compound & symmetry & system & method & V/N [Å³ per atom] & experiment \\
\hline
tetragonal BLiSe2 & #122 & -1% [001] uniaxial strain & LDA & 16.9 & - \\
rhombohedral zinc germanium nitride & #166 & - & r2SCAN & 13.4 & ZnGeN2 (Pna21): volume = 11.40 Å³/atom (diffraction) \\